With DFT (r2SCAN), we obtain for tetragonal MnPtBeGa (I-4m2, no. 119) a density of 10.51 g/cm³, a cohesive energy of 4.33 eV/atom and a states at Fermi level of 0.315 per eV per atom.
With DFT (r2SCAN), we obtain for tetragonal PbZrF8 (P-4, no. 81) a magnetic moment of 0.00 μB/atom.
Calculations on tetragonal InI (indium(I) iodide) (P4/nmm, no. 129) with hybrid DFT (HSE06) yield a calculated band gap of 1.33 eV.
With hybrid DFT (HSE06), we obtain for trigonal Cu2HfS2Cl2 (P-3m1, no. 164) a calculated band gap of 0.34 eV.
With DFT (r2SCAN), we obtain for tetragonal Ni7Rh4H4 (I4/mmm, no. 139) a density of 9.89 g/cm³, an energy above competing phases of 37 meV/atom, a cohesive energy of 4.22 eV/atom and a states at Fermi level of 0.79 per eV per atom.
Calculations on rhombohedral Lu3Pt2 (R-3, no. 148) with DFT (r2SCAN) yield a volume of 22.6 Å³/atom.
Calculations on cubic MnCoBe2 (Fm-3m, no. 225) with DFT (r2SCAN) yield a largest atomic moment of 2.96 μB, a magnetisation of 1.05 T, a size of the spin polarisation at Fermi level of 37 % and a lead of parallel spins over the best other order of 170 meV per magnetic atom.
With r2SCAN linear response, Monte Carlo, we obtain for K2RuNbO6 (P4/mmm) (transition: Néel) a Néel temperature by linear response of 421 K.
With DFT (r2SCAN), we obtain for cubic Hf2ReCu (Fm-3m, no. 225) a magnetic moment of 0.00 μB/atom.
With DFT (r2SCAN), we obtain for tetragonal Gd2Cu2In (P4/mbm, no. 127) a magnetic moment of 3.06 μB/atom.
With r2SCAN+U, we obtain for Ca2Ni3Mn2O12 (P-1) a largest atomic moment of 2.51 μB, a magnetisation of 0.00 T and a lead of parallel spins over the best other order of -4 meV per magnetic atom.
With DFT-PBEsol, we obtain for ScRe4Si2 (P42/mnm) a volume of 15.3 Å³/atom.
Calculations on orthorhombic KAgCdS2 (Cmme, no. 67) with HSEsol yield a magnetic moment of 0.00 μB/atom.
With r2SCAN+U, we obtain for FeScO2(OH)2 (Fdd2) a calculated band gap of 2.82 eV.
With r2SCAN+rVV10, we obtain for monoclinic BaSr3SiI4 (C2/m, no. 12) a formation energy of -1.50 eV/atom.
With DFT (r2SCAN), we obtain for tetragonal Mn4FePd3 (I4/mmm, no. 139) a volume of 14.3 Å³/atom.
Calculations on monoclinic MnBr (manganese monobromide) (C2/m, no. 12) with r2SCAN+U+rVV10 yield a volume of 25.6 Å³/atom.
Calculations on L10 CrPt (P4/mmm, no. 123) with DFT-PBE yield a magnetic moment of 0.00 μB/atom.
Calculations on monoclinic Cs2Zn3N2S (P21, no. 4) with DFT (r2SCAN) yield a density of 4.33 g/cm³, an energy above competing phases of 79 meV/atom and a cohesive energy of 2.69 eV/atom.
With DFT (r2SCAN), we obtain for OsSi4As3P (P1) an energy above competing phases of 28 meV/atom.
With r2SCAN+rVV10, we obtain for rhombohedral YBr3 (yttrium(III) bromide) (R-3, no. 148) a density of 3.99 g/cm³, an energy above competing phases of -245 meV/atom and a cohesive energy of 4.33 eV/atom. In the lab, YBr3 (R-3) shows a density of 3.95 g/cm³ (FeCl3 type) and a cohesive energy of 4.12 eV per atom (heats of formation).
Calculations on Cs2ThCl6 (Fm-3m) with HSEsol yield a volume of 34.5 Å³/atom. In experiments on Cs2ThCl6 (P-3m1), the volume is 33.68 Å³/atom (diffraction).
Calculations on TiWC2 (P63/mmc) (compare: mixture) with RPBE against the same mixture yield an energy in RPBE above the mixture of its competing phases of -7 meV per atom.
Calculations on trigonal CaHfF6 (P3, no. 143) with DFT (r2SCAN) yield a volume of 19.7 Å³/atom.